Calculated properties

compound, symmetry, system, method, remark, calculated band gap [eV], expt.
orthorhombic ordered Ge0.25Si0.75, Pmmn, -, HSE, -, 1.09, -
trigonal Ta2TiSiC4, P3m1, -, HSE, -, 0.00, -
tetragonal TiIrCoGe, I-4m2, "ε = +2% along [001], all other strain components zero", LDA, -, 0.00, -
orthorhombic IrGaO4, Cmmm, -, HSE, -, 0.00, -
RbInPH, P63mc, -, HSE, -, 2.07, -
tetragonal RbHgF, P4/nmm, -, HSE, doubtful: it relaxed to a cell whose proportions differ from the given one's by over 8%, 2.64, -
tetragonal Ba4SrAu2O8, I4/mmm, -, LDA, -, 1.11, -
trigonal Cu4SSeTe2, P3m1, "+3% (10-10) biaxial strain, out-of-plane dimension fixed", GGA-PBEsol, -, 0.00, -
Ag2BiGaSe4, I-4, -, vdW-DF3-opt2, -, 0.92, -
Mg3ZnO4, P3m1, +2% uniaxial strain along [0001], PBEsol0, -, 4.39, -
scheelite ScVO4, -, "+1.5% (001) biaxial strain, out-of-plane dimension fixed", r2SCANh, -, 3.70, "unstrained ScVO4 (I41/amd): optical gap = 3.49 eV (77 K, lowest band of the luminescence excitation spectrum)"
tetragonal CuAl2SbSe2, I-4m2, -, M05-2X, -, 3.47, -
orthorhombic Ti2TaCN2, Imm2, -, HSE03, -, 0.00, -
orthorhombic Ga3NP2, Imm2, +1.6% biaxial strain parallel to (001), HSE, -, 1.23, -
Zr4CdSiC2, P-6m2, -, HSE, -, 0.00, -
perovskite KTaO3, -, -2.4% uniaxial deformation along [001], GW (G0W0@PBE), -, 3.39, unstrained KTaO3 (Pm-3m): band gap = 3.4 eV
orthorhombic LaZnAl2Ge, Fmm2, -, r²SCAN, -, 0.00, -
tetragonal KAuC2, P4/mmm, -, CAM-B3LYP, -, 5.34, -
monoclinic TlAuI2, C2/m, -0.5% uniaxial deformation along [001], DD-r2SCANH, -, 2.96, -
rhombohedral GeBi2Te4, R-3m, -, HSE, -, 1.00, band gap = 0.18 eV
CoSi, Immm, +3.38% shear strain between [010] and [001], HSE, -, 0.00, -
Sr2SnO4, P21/m, on the lattice of Sr2GeO4, r2SCAN+rVV10, -, 3.38, "unstrained Sr2SnO4 (Cmce): optical gap = 4.6 eV (roughly, at an unstated temperature, by optical absorption)"
tetragonal Al2SiSe, I-42d, -, LDA, -, 1.04, -
tetragonal NaHS, I4/m, +2.4% biaxial strain parallel to (001), GW (G0W0@r2SCAN), -, 5.02, -